Simulation summary

Task: estimate the ωB97M-V/SMD//B3LYP-D4 result for the cleavage of the Ge-O bond in the Ge model cluster Ge(GeH3)3-OH by aqueous H3PO4 (with 3 extra explicit water molecules and 1 M etchant, via an associative route) (remark: this method missed its lab check).
Answer: ΔG_RC relative to isolated reactants (T = 25 °C) 14.6 kJ mol⁻¹, ΔG(INT) vs. separated reactants (adduct, 25 °C) 19.7 kJ mol⁻¹, Gibbs free energy of TS2 (Ge–O bond cleavage) relative to the separated reactants at 25 °C 27.7 kJ mol⁻¹ and G(product complex) − G(separated reactants) at 25 °C -5.1 kJ mol⁻¹

Q: What does optB86b-vdW on r²SCAN geometries give for Al3Sc (space group Pm-3m)?
A: The formation energy is -0.5 eV per atom.
Experimentally, Al3Sc (Pm-3m) has a formation enthalpy of -174 kJ/mol (L12 ordered cubic, 300 K).

Q: What does harmonic transition-state theory on optB88-vdW//rev-vdW-DF2 give for the reaction SiBr3I* → SiBr3* + I* on Si-terminated TaSi2(10-12) (remark: the same calculation in rev-vdW-DF2 missed its lab check on barriers)?
A: The log10 of the rate constant of the forward reaction in s⁻¹ at 200 °C is 10.9, the log10 of the rate constant of the forward reaction in s⁻¹ at 300 °C is 11.2, the log10 of the rate constant of the forward reaction in s⁻¹ at 400 °C is 11.4 and the log10 of the probability of reaction per surface impingement from the gas at 300 °C is -0.8.

Q: What does rev-vdW-DF2 give for substitutional P at a lattice site 0.8 Å below the stepped Ru(10-15) surface (remark: this method missed its lab check on pure metals)?
A: The E_form(P_Ru) with respect to PH3(g) − 3/2 H2(g) and solid Ru is -1.53 eV and the ΔE_seg (this site minus the equivalent site at 3.9 Å depth) is -1.73 eV.

Q: What does harmonic transition-state theory on rev-vdW-DF2 give for the formation of Ir(CH3C(O)CC(CH3)O)(acac)2* + H* from Ir(acac)3* on Ir(111) (acac: acetylacetonate) (remark: this method missed its lab check on barriers)?
A: The log10 of the rate constant of the forward reaction in s⁻¹ at 200 °C is 9.5, the log10 of the rate constant of the forward reaction in s⁻¹ at 300 °C is 10.2, the log10 of the rate constant of the forward reaction in s⁻¹ at 400 °C is 10.7, the log10 of the reverse rate coefficient in s⁻¹ per surface site at 300 °C, for unit coverages of the reacting species is 1.2 and the log10 of the probability of reaction per surface impingement from the gas at 300 °C is 0.0.

Task: estimate the rev-vdW-DF2 on r²SCAN+rVV10 geometries result for single Ir atom on freestanding pristine hexagonal bilayer SiO2 (remark: not checked against measurements; the top is a crossing of two electronic states; assumes that the spin changes freely).
Answer: barrier to cross the sheet from its most stable binding site 1.62 eV

Task: estimate the HSE06 on r²SCAN geometries result for an In atom (neighbours O at 2.06, 2.06, 2.13, 2.15 and 2.46 Å; nearest metal Zn at 2.77 Å; 2.12 Å from the defect) at an O vacancy (charge +1; the missing O was bonded to 3 In and 1 Zn; nearest metals Zn at 1.8 Å, In at 2.1 Å, In at 2.1 Å, In at 2.9 Å and In at 3.1 Å) in amorphous In-Zn-O with In:Zn = 1:1 (remark: not checked against measurements; a learned potential made the glass; it may ionize in a larger cell; this method's Ga and In couplings were 30 to 70% too small in two measured radicals; the isotropic part lacks core polarization; this form is never the stable one in HSE06).
Answer: isotropic hyperfine parameter a for In-115 -33.5 MHz, principal ¹¹⁵In hyperfine coupling constant of least magnitude -11.0 MHz, intermediate-magnitude principal value of the ¹¹⁵In hyperfine tensor -43.6 MHz and principal ¹¹⁵In hyperfine coupling constant of greatest magnitude -46.0 MHz

Task: estimate the transition-state theory on ωB97M-V//r²SCAN+rVV10 result for the reaction [C5H7O2]* + Ru(tmm)(CO)3 → [C5H7O2]Ru(tmm)(CO)2* + CO (Ru(tmm)(CO)3 = tricarbonyl(trimethylenemethane)ruthenium) at a full inhibitor layer of acetylacetone (enol) (bound by Hacac + OH* → C5H7O2* + H2O; 3.3 per nm²) on amorphous HfO2 with 6.7 OH/nm² (10 Pa gas pressure, 1.19 nm² cell) (remark: not checked against measurements; one patch of a glass that a learned potential made; with estimated vibrations).
Answer: activation energy of the reaction from the adsorbed state, from the local Arrhenius slope at 250 °C 2.14 eV, log10(k/s⁻¹) from the adsorbed state at 250 °C -7.4, common logarithm of the rate coefficient for the reverse process (per second) at 250 °C 8.4 and log10 of the reaction probability at 250 °C -20.2

Task: estimate the r²SCAN+rVV10 result for Hf0.5Zr0.5O2 in the tetragonal P42/nmc structure with Sr replacing 6.25% of the cations, charge-balanced by vacancies on 3.12% of the O sites (no applied stress, one SQS realization with cell contents Hf15Zr15Sr2O62) (remark: the tetragonal cell is distorted, and is tetragonal only on average).
Answer: effective coordination number of O 3.4 and mean bond length around O 2.149 angstrom

Task: estimate the r²SCAN+rVV10 on r²SCAN geometries result for Al interstitial in a-Ga2O3 (charge state +3, E_F at midgap, averaged over the lowest-energy site of each cell) (remark: not checked against measurements; a learned potential made the glass).
Answer: insertion energy relative to bulk Al -6.38 eV and incorporation energy relative to an isolated Al atom -10.12 eV

Q: What does LAK ΔSCF on r²SCAN geometries give for a Ga atom (with a share of the trapped electrons; neighbours O at 1.86 and 1.90 Å; H at 1.99 Å; nearest metal Ga at 2.48 Å; 1.99 Å from the defect) at an O vacancy holding one H (charge -1; as H on metal; the missing O was bonded to 1 In, 1 Ga and 1 Zn; nearest metals Zn at 1.9 Å, In at 2.2 Å, Ga at 2.4 Å, Ga at 3.0 Å and Ga at 3.4 Å) in amorphous In-Ga-Zn oxide (In:Ga:Zn = 2:1:1) (remark: not checked against measurements; a learned potential made the glass; metals trap two of the electrons, and in HSE06 such forms are almost never as stable as charge +1; includes a lasting rearrangement of the glass; without the cell's charged background, about 0.2 eV higher per unit of positive charge)?
A: The ΔE_B(Ga 2p) with respect to the pristine-film Ga average is 0.04 eV.

Task: estimate the r²SCAN+rVV10 result for the reaction [C11H19O2]* + MoO2Cl2 → Cl* + [C11H19O2]MoO2Cl at a full inhibitor layer of 2,2,6,6-tetramethyl-3,5-heptanedione (enol) (bound by Hthd + NH2* → C11H19O2* + NH3; 1.7 per nm²) on amorphous Si3N4 with 4.3 NH2 and 4.3 NH per nm² (1.16 nm² cell) (remark: not checked against measurements; from a constrained structure, not a true saddle; its edge-sharing tetrahedra may be unusually reactive; one patch of a glass that a learned potential made; the slab has a lower form).
Answer: saddle-point energy relative to the isolated reactants 2.86 eV and activation barrier from the adsorbed state 3.27 eV

Task: estimate the r²SCAN on r²SCAN+rVV10 geometries result for one HF molecule in organosilicate glass (SiCOH) with CH2 as a quarter of its bridges (modelled as Si32C16O48H32) (at one cell's lowest site, centred 2.44 Å from the nearest atom of the undisturbed glass, closest contact H to O 1.61 Å) (remark: not checked against measurements; the glass is a bond-switching model).
Answer: solution energy (relative to the free gas, negative if bound) -0.53 eV

Q: What does HSE06-D3(BJ)//r²SCAN+rVV10 give for the reaction O-H* + Ru(tmm)(CO)3 → O-Ru(CO)3(tmm·H)* (Ru(tmm)(CO)3 = tricarbonyl(trimethylenemethane)ruthenium) at a full inhibitor layer of (dimethylamino)trimethylsilane (bound by SiMe3(NMe2) + H* → SiC3H9* + C2H7N; 3.0 per nm²) on hydroxylated monoclinic ZrO2(-111), with 4.5 bridging OH per nm² (1.33 nm² cell) (remark: not checked against measurements; from a constrained structure, not a true saddle)?
A: The saddle-point energy relative to the isolated reactants is 3.81 eV, the activation barrier from the adsorbed state is 4.31 eV and the ΔE‡ shift of the TS level by the inhibitor (inhibited − uninhibited, best site on each) is 3.62 eV.

Task: estimate the r²SCAN with semicore states result for an O atom (bonded to 1 In and 2 Ga at 1.86 to 2.06 Å) in amorphous indium gallium zinc oxide with an atomic ratio of In:Ga:Zn = 1:4:1 (pristine structure from quench run 2) (remark: such values missed their lab check; a learned potential made the glass).
Answer: nuclear quadrupole coupling constant C_Q of ¹⁷O 5.76 MHz

Q: What does r²SCAN+rVV10 give for Si2Cl6 on hydroxyl-covered rutile SnO2 (110) with μ1-OH and bridging OH densities of 4.7 and 4.7 nm⁻², respectively (associative (non-dissociative) adsorption at 0.78 nm⁻²) (remark: not checked against measurements; depends on the slab's thickness; at best metastable, as a reacted form is lower in r2SCAN+rVV10)?
A: The adsorption energy (negative if bound) is -0.63 eV.

Task: estimate the r²SCAN+rVV10 result for the band of the bend of OH bonded to Ge and Hf (the higher in wavenumber of 2 such; one mode per cell) at the reacting site after the step O-H* + HfCl4 → O-HfCl3* + HCl on Ge(100)-(2×1) with 0.5 ML OH and 0.5 ML H (one of each on every dimer, OH all on one side of the row) (1.3 nm² surface cell) (remark: not checked against measurements; this method's intensities are noisy on Si and Ge, and weak ones by twofold or more; the product may have lower forms).
Answer: infrared band strength per cell for out-of-plane polarisation 67 km/mol

Q: What does r²SCAN on r²SCAN+rVV10 geometries give for the reaction Y-O + H2O → Y-OH + H-O of one molecule with one Y-O bond in Y2Si2O7 (amorphous) (one typical reaction site, bond length 2.31 Å, first shell of the attacked Y: 7 O, of the leaving O: 1 Si and 2 Y at 87° and 127° to the bond) (remark: barely checked against measurements; a learned potential made the glass; other bonds change too; probably about 0.2 eV too low, to judge by coupled cluster on molecules; the search is unsure in glasses with a metal; the highest of 2 saddles; the H passes by way of another atom; includes the molecule's move from another atom, where it may react more easily; the attacked bond doesn't fully break)?
A: The transition-state energy above the molecule's lowest state beside the bond is 0.76 eV.

Task: estimate the HSE06 on r²SCAN geometries result for an In atom (neighbours O at 2.08, 2.15, 2.25 and 2.30 Å; nearest metal Zn at 2.91 Å; 3.59 Å from the defect) with the most spin in its sphere at an O vacancy holding one H (charge 0; as H on metal; the missing O was bonded to 2 In and 1 Ga; nearest metals Ga at 1.7 Å, In at 2.6 Å, Ga at 2.9 Å, Zn at 3.2 Å and Ga at 3.5 Å) in low-density a-InGaZnO4 model with ρ = 5.53 g·cm⁻³ (remark: a learned potential made the glass; it may ionize in a larger cell; this form is never the stable one in HSE06).
Answer: l = 0 component of the spin population in the atom's PAW augmentation sphere 0.184 electrons, p-projected spin density integrated over the atomic PAW sphere 0.049 electrons and on-site d spin population (PAW sphere) 0.000 electrons

Task: estimate the PBEsol result for the band of the rock of CH3 bonded to N (mixed with the rock of CH3 bonded to C; the higher in wavenumber of 2 such; 2 modes per cell) at the reacting site after the step Si-H* + Hf(NEtMe)4 → Si-Hf(NEtMe)3* + HNEtMe on Si(100)-(2×1)-H phase with all dimers doubly occupied as H–Si–Si–H (1.2 nm² surface cell) (remark: the product may have lower forms).
Answer: harmonic vibrational frequency (intensity-weighted average) 1206 cm⁻¹

Task: estimate the r²SCAN+rVV10 result for Al ad-cluster of 5 atoms on Al(111) (before reaction with the surface) (remark: this method missed its lab check).
Answer: energy of the heaped or upright form less the flat-lying form 0.48 eV

Q: What does PBE0-D3(BJ) give for the gas-phase reaction InF2(OH) → InF2 + OH (remark: not checked against measurements)?
A: The DH_298 (bond dissociation enthalpy) is 319.4 kJ mol⁻¹ and the reaction entropy at 298 K and 1 bar is 144 J/(mol K).

Task: estimate the r²SCAN+rVV10 result for wurtzite AlN with Sb on 25% of the cation sites (stress-free, one quasi-random Al36Sb12N48 cell, single domain) (remark: this method missed its lab check).
Answer: piezo coefficient d33 0.0 pm/V, piezo coefficient d31 0.8 pm/V, piezo coefficient d15 -2.2 pm/V and effective piezoelectric coefficient d33,f of a clamped film along c 0.57 pm/V

Task: estimate the RPBE ΔSCF on r²SCAN+rVV10 geometries result for an O atom (bonded to C, and to Ti of the surface) of intact adsorbed benzaldehyde on clean (100) surface of TiN (adsorbed at a surface density of 0.86 × 10¹⁴ per cm²) (remark: not checked against measurements).
Answer: core-level O 1s binding-energy shift (relative to O bonded to C in gaseous benzaldehyde, after adding the adsorbate-free surface's work function) -3.70 eV